Within HSE, Mn2As2O7 (P21/c) is found to have a calculated E_gap of 2.96 eV. CaCdF8Zn2 (No. 82) was studied in HSE, where its calculated E_gap equals 6.64 eV. Co12Cu2Fe15Ga3 (No. 123) was studied in r²SCAN, where its density ρ equals 8.42 g/cc, its energy relative to competing phases equals 54 meV per atom, its cohesive energy per atom equals 4.62 eV per atom and its Fermi-level density of states equals 0.32 per eV per atom. an AlCaPt(2 0 1) slab (No. 62) was studied in r²SCAN, where its surface energy γ equals 1.08 J m-2. Within GGA-PBEsol, rock-salt germanium(II) selenide is found to have a bulk modulus of 66 GPa. Measurements on GeSe (Pnma) find a bulk modulus of 37.9 GPa. Within HSE06, as a correction to r²SCAN+rVV10, a H2Lu2O6Sc2Se(0001) slab (No. 166) is found to have a HSE06 ionization potential of the most stable surface of 1.68 eV and an electron affinity (EA) from the HSE06 hybrid functional of -0.74 eV. Ba2N3Nb (No. 15) was studied in HSE, where its V/N equals 20.1 Å³/atom. Within the study of adsorption in HSE06+D4 (starting from r²SCAN+rVV10's structures), a Ca3GeI2(1 0 -1) slab (No. 12) (slab: large) is found to have an adsorption energy E_ads of CO calculated using HSE06 with the D4 dispersion correction of -0.78 eV. Within r²SCAN, Ag3Bi4AuCr16O56 (I4) is found to have a formation energy per atom of -1.58 eV per atom. tricalcium dinitride (No. 12) was studied in HSE, where its calculated direct band gap equals 2.13 eV. Experimentally, Ca3N2 (α, anti-bixbyite, Ia-3) has a band gap of 1.55 eV. Ba7Ru8O32 (P1) was studied in r²SCAN, where its shear modulus equals 14 GPa and its elastic modulus equals 38 GPa. As2Ga3In3Se6 (No. 6) was studied in r²SCAN+rVV10, where its formation energy per atom equals -0.59 eV per atom. AlCaGeN3 (No. 9) was studied in HSE, where its calculated direct band gap equals 4.63 eV. SZr2 (No. 58) was studied in r²SCAN+rVV10, where its bulk modulus equals 140 GPa. Within r²SCAN, N30Ti29 (No. 156) is found to have a density ρ of 5.37 g/cc, an energy relative to competing phases of 39 meV per atom, a cohesive energy per atom of 6.62 eV per atom and a Fermi-level density of states of 0.40 per eV per atom. Within r²SCAN+U, Ca4CrNi3O28P8 (No. 1) is found to have a density ρ of 3.59 g/cc. Cl3GeTl (No. 19) was studied in r²SCAN+rVV10, where its V/N equals 28.3 Å³/atom. adelite (AsCaHMgO5) was studied in HSE, where its calculated direct band gap equals 5.97 eV. SrGdSiN3 (Cmce) was studied in r²SCAN, where its V/N equals 13.9 Å³/atom. As4Li3O12 (No. 2) was studied in HSE, where its calculated E_gap equals 1.96 eV. Within r²SCAN, the Vac_La^× defect in AsLa2Pt2Si (No. 44) is found to have a change in net spin moment caused by a single vacancy of 0.00 μ_B. The (120) surface of Al2SbAs (Pmn21) was studied in r²SCAN+rVV10, where its ionization energy equals 5.34 eV. Within r²SCAN, B10Hf7N2 (No. 166) is found to have a density ρ of 11.81 g/cc, an energy relative to competing phases of 10 meV per atom, a cohesive energy per atom of 7.34 eV per atom and a Fermi-level density of states of 0.12 per eV per atom. Within HSE, Be4S3Te (No. 31) is found to have a formation energy per atom of -0.96 eV per atom. a LaNiZn(1 0 1) slab (No. 62) was studied in r²SCAN, where its DFT-r2SCAN adsorption energy of atomic nitrogen equals -1.37 eV. Within r²SCAN, Be2N3P (No. 9) is found to have a shear modulus of 196 GPa and an elastic modulus of 458 GPa. Au5Na (No. 191) was studied in r²SCAN, harmonic, where its lowest zone-center optical phonon frequency from r2SCAN (imaginary modes shown as negative) equals 42 cm⁻¹, its ω_max(Γ) (r2SCAN, no LO-TO splitting) equals 188 cm⁻¹, its lowest cell-doubling phonon frequency (r2SCAN, negative if imaginary) equals 21 cm⁻¹, its phonon ω_min (r2SCAN, negative if imaginary, else 0) equals 0 cm⁻¹, its phonon cutoff frequency from r2SCAN equals 205 cm⁻¹ and its mean vibrational frequency from the r²SCAN functional equals 92 cm⁻¹. Y7Cu3Te12 (P1) was studied in HSE, where its calculated E_gap equals 1.00 eV. Within r²SCAN+rVV10, neodymium sulfoiodide (No. 29) is found to have a density ρ of 5.52 g/cc and an energy relative to competing phases of 7 meV per atom. Experiment gives NdSI (rhombohedral, R-3m) a density of 5.01 g/cm³ (X-ray density). Within r²SCAN+rVV10, Ba3Cl2Ga5KSe10 (No. 1) is found to have a magnetic moment per atom of 0.00 μ_B/atom. Within r²SCAN, BaO4Sb2 (No. 12) is found to have a formation energy per atom of -1.98 eV per atom. Within r²SCAN, a CoGa2Mg(1 0 1) slab (No. 62) (no spin) is found to have a surface energy γ of 1.34 J m-2.